Calculated properties

β-MoNi4 by HSE12 -> electronic DOS in a window of about ±0.2 eV centered on the Fermi energy 0.518 states/eV per atom
KLiTe in P4/nmm by r2SCAN -> atomic volume 30 A^3/atom [experimental value: volume = 30.12 Å³/atom (diffraction)]
diamond (C), under +2.25% shear between [001] and [110] by r2SCAN -> mean distance to the closest neighbouring atom 1.527 Å, distance from carbon to the closest atom in its first coordination shell 1.527 Å, longest C–X distance (X = first-shell neighbor) 1.557 Å
Al2Ga2TiO8 in C2/m by HSE06 -> highest Gamma-point phonon wavenumber of the calculated cell 882.8 1/cm, ΔH_mix relative to Ga4TiO8 (C2/m) and Al4TiO8 (C2/m) 8.874 meV per atom